First-principles data

rhombohedral VFe4AlGe2 [#166] (same cell size and shape as VFe4AlSi2) was studied in DFT (PBEsol) (remark: without LO-TO splitting), where its highest-frequency Γ mode without LO–TO splitting equals 393 cm^-1.
Within DFT (PBEsol), orthorhombic K5ClI4 [#71] (remark: without LO-TO splitting) is found to have a highest-frequency Γ mode without LO–TO splitting of 143 cm^-1.
trigonal Al2PAs [#156] (same cell size and shape as Ga2PAs) was studied in PET-OMat-S (machine-learned potential) (remark: without LO-TO splitting), where its highest-frequency Γ mode without LO–TO splitting equals 447 cm^-1.
Within MACE-MPA-0 (machine-learned potential), CaLaSe2 [P4/mmm] (remark: without LO-TO splitting) is found to have a highest-frequency Γ mode without LO–TO splitting of 168 cm^-1.
Within hybrid DFT (HSE06), hexagonal Zr2N2Te [#194] (pressure: 5 GPa) (remark: without LO-TO splitting) is found to have a highest-frequency Γ mode without LO–TO splitting of 644 cm^-1.
YSc2In3Se6 [C2/m] was studied in DFT (r2SCAN) (remark: without LO-TO splitting), where its highest-frequency Γ mode without LO–TO splitting equals 249 cm^-1.
trigonal GaBP2 [#156] (uniaxial strain ∥ [1-100]: +1%) was studied in DFT (PBEsol) (remark: without LO-TO splitting), where its highest-frequency Γ mode without LO–TO splitting equals 706 cm^-1.
RbAgAlF6 [C2] was studied in DFT (r2SCAN) (remark: without LO-TO splitting), where its highest-frequency Γ mode without LO–TO splitting equals 617 cm^-1.
Within r2SCAN+rVV10, monoclinic SnPb3F4Br4 [#8] (under uniaxial strain of +1.6% in the [010] direction, other dimensions fixed) (remark: without LO-TO splitting) is found to have a highest-frequency Γ mode without LO–TO splitting of 357 cm^-1.
orthorhombic Na3NbS2Se2 [#42] was studied in DFT (PBEsol) (remark: without LO-TO splitting), where its highest-frequency Γ mode without LO–TO splitting equals 426 cm^-1.
Experiment gives unstrained PbTe (Fm-3m) a highest zone-centre phonon of 31.69 cm⁻¹ (300 K, zone-centre TO phonon). hexagonal PbTe [#194] (under uniaxial strain of +1.6% in the [11-20] direction, other dimensions fixed) was studied in hybrid DFT (HSE06) (remark: without LO-TO splitting), where its highest-frequency Γ mode without LO–TO splitting equals 106 cm^-1.
tetragonal K5NaO2Po [#123] was studied in DFT (PBEsol) (remark: without LO-TO splitting), where its highest-frequency Γ mode without LO–TO splitting equals 410 cm^-1.
Within DFT (PBEsol), trigonal CsNaCrCl6 [#149] (same cell size and shape as CsNaMoCl6) (remark: without LO-TO splitting) is found to have a highest-frequency Γ mode without LO–TO splitting of 330 cm^-1.
Measurements on HfO2 (P21/c) find a highest zone-centre phonon of 773 cm⁻¹ (Raman scattering). Within DFT (r2SCAN), cubic HfO2 [#205] (remark: without LO-TO splitting) is found to have a highest-frequency Γ mode without LO–TO splitting of 698 cm^-1.
Within DFT (PBEsol), TiIr2Al [Fm-3m] (remark: without LO-TO splitting) is found to have a highest-frequency Γ mode without LO–TO splitting of 315 cm^-1.
Within DFT (r2SCAN), YRuIr [Imma] (remark: without LO-TO splitting) is found to have a highest-frequency Γ mode without LO–TO splitting of 235 cm^-1.
cubic TiCu3 [#225] was studied in HSE12s (remark: without LO-TO splitting), where its highest-frequency Γ mode without LO–TO splitting equals 267 cm^-1.
orthorhombic Mo5RuPtAl [#25] was studied in PET-OMat-S (machine-learned potential) (remark: without LO-TO splitting), where its highest-frequency Γ mode without LO–TO splitting equals 350 cm^-1.
NaSrCaInBr6 [R3] was studied in MACE-MPA-0 (machine-learned potential) (remark: without LO-TO splitting), where its highest-frequency Γ mode without LO–TO splitting equals 169 cm^-1.
Within PET-OMat-S+D3(BJ) (machine-learned potential), triclinic Hg2AsI2 [#2] (remark: without LO-TO splitting) is found to have a highest-frequency Γ mode without LO–TO splitting of 226 cm^-1.
Within DFT (PBEsol), tetragonal Mg3IrAu2 [#123] (remark: without LO-TO splitting) is found to have a highest-frequency Γ mode without LO–TO splitting of 322 cm^-1.
YRhC2 [Amm2] (-1% uniaxial strain along [010]) was studied in DFT (r2SCAN) (remark: without LO-TO splitting), where its highest-frequency Γ mode without LO–TO splitting equals 1439 cm^-1.
Within hybrid DFT (HSE06), orthorhombic CaGe [#63] (+1.5% isotropic strain within the (001) plane) (remark: without LO-TO splitting) is found to have a highest-frequency Γ mode without LO–TO splitting of 221 cm^-1.
orthorhombic Zn3Se2Te [#44] was studied in Stillinger-Weber (force field) (remark: without LO-TO splitting), where its highest-frequency Γ mode without LO–TO splitting equals 324 cm^-1.